r²SCAN+rVV10 predicts that Li2HfI6 [R-3] has a heat of formation of -1.20 eV/atom. r²SCAN predicts that NaZrSe2 [R-3m] has a net magnetization of 0.00 μB/atom. r²SCAN gives Ba2CaTi3O9 [Amm2, orthorhombic] a heat of formation of -3.40 eV/atom. r²SCAN, from the Fermi surface predicts that Lu4Pt3Si [Pmn21] has a ⟨ħω_p⟩ of 1.63 eV. PBEsol with the coupling to phonons gives Ba2ZnAlGe2 [P3m1, trigonal] a Sommerfeld coefficient of 16.10 mJ/(mol K²). r²SCAN gives TlTiS2 [P-3m1] a density ρ of 6.18 g/cm3, a ΔE vs. competing phases of 0 meV atom⁻¹, an energy of cohesion of 4.38 eV/atom and an electronic density of states at the Fermi level N(E_F) of 0.55 per eV per atom. r²SCAN gives CaZrHg6 [Fm-3m, cubic] a cell volume per atom of 22.7 Å3/atom. r²SCAN gives potassium trisulfide [Cmc21, orthorhombic] a density ρ of 2.12 g/cm3 and an energy of cohesion of 3.07 eV/atom. In experiments on it, the density is 2.102 g/cm³. r²SCAN predicts that Mn2SnS4 [Cmmm, orthorhombic] has an average electron effective mass of 0.47 m₀. Boltzmann equation in PET-MAD, on a structure that the potential relaxed and DFT didn't gives RhOF [F-43m, cubic] (temperature: 300) a mean lattice thermal conductivity κ_L at 300 K (BTE, machine learning potential) of 27.25 W/(m K), a lattice thermal conductivity along the most conductive direction at 300 K from the Boltzmann transport equation with a machine-learned potential of 27.25 W/(m K), a phonon thermal conductivity κ_ph in the direction where it is lowest, from the Boltzmann equation with an ML potential at 300 K of 27.25 W/(m K), a MLIP-based Boltzmann-transport lattice thermal conductivity anisotropy (highest/lowest direction) at 300 K of 1.00, an average lattice thermal conductivity without isotope scattering at 300 K from the Boltzmann transport equation with a machine-learned interatomic potential of 27.26 W/(m K) and a mean relative phonon linewidth at 300 K (BTE, machine-learning potential) of 0.6 %. GGA-PBEsol predicts that LiMgAgSn [F-43m] has a cell volume per atom of 18.4 Å3/atom. HSE gives CsPdBr3 [C2/m, monoclinic] a calculated minimum direct band gap of 2.57 eV. r²SCAN predicts that SrNi4Ge4 [I4/m, tetragonal] has a net magnetization of 0.00 μB/atom. r²SCAN+D4 predicts that BrCl [P3121] has a cell volume per atom of 30.4 Å3/atom. r²SCAN predicts that antimony selenoiodide [P3m1, trigonal] has an electronic dielectric permittivity ε_el (r2SCAN meta-GGA) of 11.26. r²SCAN predicts that rock-salt YS [Fm-3m] has a cell volume per atom of 21.1 Å3/atom. Measurements on it find a volume of 20.65 Å³/atom (diffraction).